Calculated properties

crystal	space group	system	observed	theory	remark	result
orthorhombic VSr2N3	Cmce	-	-	r2SCAN + spin-orbit coupling	-	900 K intrinsic carrier concentration 2.8e+15 cm⁻³
hexagonal RuBr3	P63/mcm	-	RuBr3 (BiI3-type honeycomb, R-3): Debye temperature = 159 K (powder, calorimetric, relaxation calorimetry)	r2SCAN+rVV10	-	average phonon frequency ⟨ω⟩ 145 1/cm; TD derived from the average phonon frequency 278 K; maximum phonon gap width Δω_max 25 1/cm; zero-point energy 26.9 meV atom⁻¹; constant-volume specific heat capacity at 298 K 0.279 J g⁻¹ K⁻¹
Sr2ZnS3	Pnma	-	-	DFT (r2SCAN)	-	F_vib including zero-point energy at 50 K 31 meV atom⁻¹; F_vib including zero-point energy at 100 K 28 meV atom⁻¹; F_vib including zero-point energy at 200 K 9 meV atom⁻¹; F_vib including zero-point energy at 298 K -21 meV atom⁻¹; F_vib including zero-point energy at 600 K -154 meV atom⁻¹; F_vib including zero-point energy at 1000 K -390 meV atom⁻¹
CaAg2MgF6	P21/c	-	-	DFT (r2SCAN)	-	volume per atom 13 A^3/atom
tetragonal TiPbO3	-	electron carriers	-	r2SCAN + spin-orbit coupling	-	S (300 K, doping 1e+18 cm⁻³) -609 μV K⁻¹; S (300 K, doping 1e+19 cm⁻³) -410 μV K⁻¹; S (300 K, doping 1e+20 cm⁻³) -213 μV K⁻¹; S (300 K, doping 1e+21 cm⁻³) -46 μV K⁻¹
monoclinic Se2Cl2	P21/c	-	-	r2SCAN+rVV10	-	Se phonon band center 136 1/cm; Cl phonon band center 145 1/cm
Ba8FeNb6O24	C2/m	-	-	r2SCAN+U	has imaginary modes; without LO-TO splitting	maximum zone-center phonon frequency (no LO-TO splitting) 851 1/cm
monoclinic Gd2GeO5	P21/c	-	-	r2SCAN and HSE06	-	maximum polar-mode LO frequency ωLO 862 1/cm
orthorhombic SmPS	Pnma	evaluated at temperature T = 300 K	-	DFT (r2SCAN)	-	median free path of the heat carriers 37 nm; median group velocity vg of the heat carriers 2.6 km s⁻¹; median phonon lifetime (heat-carrying modes) 14 ps
rhombohedral ordered Ba1.5Sr0.5YSbO6	R3	electron carriers	-	HSE06 + spin-orbit coupling	-	peak τ-scaled power factor σS²/τ at 300 K 7.5 ×10¹⁰ W/(m K² s); peak τ-scaled power factor σS²/τ at 600 K 23 ×10¹⁰ W/(m K² s); peak τ-scaled power factor σS²/τ at 900 K 34 ×10¹⁰ W/(m K² s)
tetragonal Al5AgTe8	P-42m	evaluated at temperature T = 300 K	-	r2SCAN+rVV10	-	κ-weighted median phonon group velocity for transport along the least conductive direction 1.1 km s⁻¹; median τph (heat carriers, lowest-κ direction) 65 ps
orthorhombic ZrCa2Se4	Pbam	evaluated at temperature T = 300 K	-	r2SCAN+rVV10	-	cutoff frequency for 50% of the phonon heat transport in 100 nm grains 59 1/cm; cutoff frequency for 90% of the phonon heat transport in 100 nm grains 171 1/cm